formula; symmetry; system; theory; V/N [Å³/atom]; measured
Sr2NbTiO6; P4/mmm; +3% biaxial strain parallel to (100); PET-OMAD-S (machine-learned potential); 13; -
SnO2; P3221; -; LDA; 15; SnO2 (P42/mnm): volume = 11.91 Å³/atom (diffraction)